Simulation summary

crystal & space group & case & method & remark & result & expt. \\
\hline
Zr₂TaTiSi₄ & #6 & +3% uniaxial deformation along [100] & DFT (PBEsol) & - & density of electronic states g(E) within roughly 0.2 eV on either side of the Fermi level 0.419 states/eV per atom; strain energy Es 11.85 meV atom⁻¹; σ_uniaxial (tensile > 0) 7.668 GPa & - \\
WNbSe₂Te₂ & #156 & under biaxial strain of +1.6% in the (0001) plane & rev-vdW-DF2 & - & out-of-plane strain ε⊥ for the (0001) orientation -0.842 % & - \\
Fe2NiB3 & Cmcm & -4.5% biaxial strain in the (001) plane, other dimensions held & MACE-MPA-0 (machine-learned potential) & - & strain energy Es 63.35 meV atom⁻¹; average in-plane stress (tensile positive) -34.52 GPa & - \\
HfTiIr2Si4 & Pm & at 6 GPa & DFT (PBEsol) & - & density of electronic states g(E) within roughly 0.2 eV on either side of the Fermi level 0.541 states/eV per atom & - \\
zinc-blende gallium monoarsenide & - & - & PET-OMAD-S (machine-learned potential) & - & polycrystalline shear modulus in the Voigt-Reuss-Hill approximation 37.47 GPa; Hill Young's modulus EH 93.96 GPa; C11 96.98 GPa; C12 46.94 GPa; C44 49.12 GPa; polycrystalline Poisson's ratio ν (Hill average) 0.254 & shear modulus = 46.6 GPa, Young's modulus = 116 GPa, C11 = 119 GPa (zincblende, 300 K, recommended value), C12 = 53.8 GPa (cubic, single crystal), C44 = 59.44 GPa (β-ZnS type, single crystal, 298 K), Poisson's ratio = 0.29 (sphalerite) \\
Ti₂GeSi & #21 & - & PET-MAD-S 1.6 (machine-learned potential) & - & average volume per atom 16.3 Å³ per atom & - \\
RuIrCu₆Al₈ & #65 & +0.5% uniaxial deformation along [100] & DFT (PBE) & - & average volume per atom 13.5 Å³ per atom & - \\
TiWAl₆ & #12 & -1.5% uniaxial deformation along [010] & DFT (PBEsol) & - & density of electronic states g(E) within roughly 0.2 eV on either side of the Fermi level 0.217 states/eV per atom; strain energy Es 1.967 meV atom⁻¹; σ_uniaxial (tensile > 0) -2.770 GPa & - \\
TiYAl₂O₆ & #44 & - & PBE+U & - & net magnetic moment μ 0.10 Bohr magnetons per atom & - \\
orthorhombic-I hafnium(IV) oxide & - & keeping the TiO₂ lattice & DFT (PBEsol) & - & average nearest-neighbor distance 2.034 Å; average nearest-neighbor distance at the 6-coordinate Hf site 2.112 Å & - \\
ScInN₂ & #123 & - & DFT (PBEsol) & - & C33 305.3 GPa; C44 129.5 GPa & - \\
Cd4S3Se & C2/m & -1% biaxial strain in the (001) plane & DFT (r2SCAN) & - & average volume per atom 20.8 Å³ per atom & - \\
hexagonal close-packed nickel & - & - & WC & without LO-TO splitting & maximum zone-center phonon frequency (no LO-TO splitting) 310 cm-1 & - \\
CuIn2GeO6 & P-6m2 & - & MACE-MPA-0 (machine-learned potential) & - & average volume per atom 12.1 Å³ per atom & - \\
Ga₂SeS & - & two-dimensional (2D) nanosheet & DFT (PBEsol) & - & average nearest-neighbor distance 2.395 Å; geometric thickness (center to center of the outermost atoms) 4.698 Å; unit-cell edge length a 3.653 Å; average nearest-neighbor distance at the 4-coordinate Ga site 2.405 Å & - \\
InGa3P2As2 & Pmm2 & -0.5% biaxial strain in the (001) plane & MACE-MPA-0 (machine-learned potential) & - & average volume per atom 23.5 Å³ per atom & - \\